Task: estimate the GGA-PBEsol result for LiAgAu2 intermetallic (P4/mmm, no. 123).
Answer: computed E_gap 0.00 eV

Task: estimate the r2SCAN+rVV10 result for α-CsI3Pb (remark: without LO-TO splitting).
Answer: maximum zone-center phonon frequency (no LO-TO splitting) 85 cm⁻¹

Q: What does r2SCAN+rVV10, averaged at 300 K give for AsS2Sb2 (C2/m, no. 12)?
A: The avg. m_h* is 0.34 mₑ.

Task: estimate the r2SCAN, averaged at 300 K result for LiCaFeAs2 (lithium calcium iron arsenide) (P2/m, no. 10).
Answer: avg. m_h* 0.63 mₑ

Task: estimate the r2SCAN meta-GGA result for YInO3 (Pnma).
Answer: mass density 6.47 g/cm³, formation energy with respect to competing phases 44 meV atom⁻¹ and cohesion energy 5.83 eV/atom

Task: estimate the r2SCAN meta-GGA result for YZr3N4 (yttrium zirconium nitride) (Pm-3m, no. 221).
Answer: computed E_gap 0.00 eV

Task: estimate the HSE06 hybrid DFT result for LiAcAsH (P-6m2).
Answer: magnetic moment per atom 0.00 μB per atom

Q: What does rev-vdW-DF2 give for LiBeN (lithium beryllium nitride) (Pbcm, no. 57)?
A: The V/N is 7.2 Å³ per atom.
As measured, LiBeN (P21/c) has a volume of 8.58 Å³/atom (diffraction).

Task: estimate the r2SCAN meta-GGA result for AsH2Rb (Amm2, no. 38).
Answer: computed E_gap 1.68 eV

Q: What does derived from a calculation of effective masses (r2SCAN on HSE06+D3's structure, without spin-orbit coupling) give for ClGaSe (Pnnm, no. 58)?
A: The average intralayer effective mass of electrons at the r²SCAN level is 0.27 mₑ.

Q: What does r2SCAN meta-GGA give for SrPtRh2O6 (Cmcm)?
A: The mass density is 6.92 g/cm³, the formation energy with respect to competing phases is 27 meV atom⁻¹ and the cohesion energy is 4.88 eV/atom.

Q: What does r2SCAN+rVV10 give for PdPtSeBr2 (Cm)?
A: The computed E_gap is 0.74 eV.